Calculated properties

According to PET-MAD-S 1.6 (machine-learned potential), BGe₂As (space group I4̄2d) has a bulk modulus of 89 GPa.

At the MACE-MPA-0 (machine-learned potential) level, ZnHg₂TeSe₂ (space group Cmc2₁) shows a bulk modulus of 42 GPa.

According to MACE-MPA-0 (machine-learned potential), HfNbCr4 (space group F-43m) has a bulk modulus of 202 GPa.

At the PET-OMAD-S (machine-learned potential) level, Ta₂Mo₃W₃ (space group Pmmm) ((1+1) SL) shows a bulk modulus of 254 GPa.

At the rigid-ion Morse (force field) level, CaO (calcium oxide) shows a bulk modulus of 120 GPa. Measurements on it find a bulk modulus of 113 GPa.

According to SevenNet-l3i5 (machine-learned potential), PtAuNiGa (space group P4/mmm) ((2+2) SL) has a bulk modulus of 158 GPa.

According to PET-OMat-S (machine-learned potential), FeCoPt₂ (space group Pmm2) has a bulk modulus of 90 GPa.